First-principles data

NiCo2Ti (#123) | MACE-MPA-0 (machine-learned potential) (remark: without LO-TO splitting) | highest phonon wavenumber at q = 0 (without LO–TO splitting) 289 1/cm
germanium, two-dimensional (2D) nanosheet | BLYP (remark: without LO-TO splitting) | highest phonon wavenumber at q = 0 (without LO–TO splitting) 295 1/cm
AgLiS (#216) | DFT-LDA (remark: without LO-TO splitting) | highest phonon wavenumber at q = 0 (without LO–TO splitting) 282 1/cm
MoSSe, sheet, +1.2% uniaxial strain along a shortest lattice vector | Stillinger-Weber (force field) (remark: without LO-TO splitting) | highest phonon wavenumber at q = 0 (without LO–TO splitting) 490 1/cm
LaAg2 (P6/mmm) | CHGNet 0.3.0 (machine-learned potential) (remark: without LO-TO splitting) | highest phonon wavenumber at q = 0 (without LO–TO splitting) 124 1/cm
boron nitride (#187) | r2SCAN+rVV10 (remark: without LO-TO splitting) | highest phonon wavenumber at q = 0 (without LO–TO splitting) 1367 1/cm; vs experiment: BN (hexagonal, P63/mmc): highest zone-centre phonon = 1370 cm⁻¹ (Lorentz oscillator parameters from literature infrared data)
AgZr (#129), at the lattice parameters of TiAg | DFT (PBEsol) (remark: without LO-TO splitting) | highest phonon wavenumber at q = 0 (without LO–TO splitting) 264 1/cm
LuYSi2O7 (#5), pressure: 4.5 GPa | DFT (PBEsol) (remark: without LO-TO splitting) | highest phonon wavenumber at q = 0 (without LO–TO splitting) 1090 1/cm